TiHfSi (space group P4/nmm), uniaxially strained by +1.6% along [110]
functional: TM
V/N: 17.0 Å3/atom

NbTaBaO₆ (space group Cm), uniaxially strained by -0.75% along [001]
functional: LDA
V/N: 14.9 Å3/atom

hexagonal La₂O₃ (space group P-3m1), uniaxially strained by +1.5% along [1-100]
functional: PBEsol
V/N: 16.0 Å3/atom
experiment: unstrained La2O3 (Ia-3): volume 18.62 Å³/atom (diffraction)

A15 IrNb₃
functional: r2SCAN
V/N: 17.1 Å3/atom
experiment: volume 16.89 Å³/atom (diffraction)

rhombohedral perovskite AlBiO₃
functional: r2SCAN
V/N: 11.1 Å3/atom

Ga2Se2Te (space group I41md), +3% biaxial strain in the (100) plane
functional: MS1
V/N: 31.3 Å3/atom
experiment: unstrained Ga2Se2Te (I41md): volume 28.26 Å³/atom (diffraction)

AuIn₄Sb₅ (space group I-4)
functional: r²SCAN+D3(BJ)
V/N: 33.2 Å3/atom

ScSbSe (space group I4/mmm)
functional: HSE12s
V/N: 22.8 Å3/atom

hexagonal CdTe
functional: PBEsol
V/N: 34.2 Å3/atom
experiment: CdTe (F-43m): volume 34.01 Å³/atom (diffraction)

Sr2IrAuC (space group P4/mmm)
functional: MACE-MPA-0 (machine-learned potential)
V/N: 23.9 Å3/atom

Zn₂CdMgTe₄ (space group P-4m2)
functional: r2SCAN
V/N: 31.5 Å3/atom

Ga₃In₂As₂Sb₃ (space group Imm2)
functional: LDA
V/N: 27.7 Å3/atom